Calculated properties

| compound | symmetry | system | method | remark | result | experimental value |
|---|---|---|---|---|---|---|
| VMo | Pm-3m | - | LDA | - | volume 13.7 Å³ per atom | - |
| tetragonal Be2Cd2MgTe5 | #119 | - | r²SCAN | without LO-TO splitting | highest zone-center phonon 458 cm⁻¹ | - |
| tetragonal Al2MgS4 | #111 | - | HSE | - | calculated smallest direct gap 4.212 eV | Al2MgS4 (Pnma): band gap 4.14 eV (single crystal, 300 K, optical energy gap) |
| W5TaN6 | P3m1 | - | LDA | - | calculated band gap 0.00 eV | - |
| cubic CuMgNiZn | #216 | at p = 7.5 GPa | r²SCAN | - | lattice constant a 5.808 Å; density 7.184 g/cm³; mean distance to the nearest neighbour 2.515 Å; shortest distance from Zn to its first shell of neighbours 2.515 Å; longest distance from Zn to its first shell of neighbours 2.515 Å; change in volume -5.555 % | - |
| trigonal GaGeO3 | #162 | - | DD-PBE0 | - | calculated smallest direct gap 4.965 eV | - |
| trigonal CdLiO2Rb | #156 | - | MVS | - | calculated band gap 2.06 eV | - |
| Mg2Zr2Hg | I4/mmm | - | GGA-PBEsol | - | density of states within about 0.2 eV of the Fermi level 0.907 states/eV per atom | - |
| tetragonal CGaLaTi2 | #123 | - | HSE | doubtful: the cells may be in different spin or electronic states, so their differences needn't come from the stated change; without LO-TO splitting | highest zone-center phonon 471 cm⁻¹ | - |
| rhombohedral Al4BiGaP4 | #160 | - | PET-OMat-S (machine-learned potential) | without LO-TO splitting | highest zone-center phonon 441 cm⁻¹ | - |
| cubic La6LuO2Sc | #225 | biaxially strained by +1% in the (001) plane, cell otherwise fixed | HSE | - | calculated band gap 0.00 eV | - |
| trigonal ClFeO6Rb | #149 | - | r²SCAN+rVV10 | - | formation energy -0.57 eV per atom | - |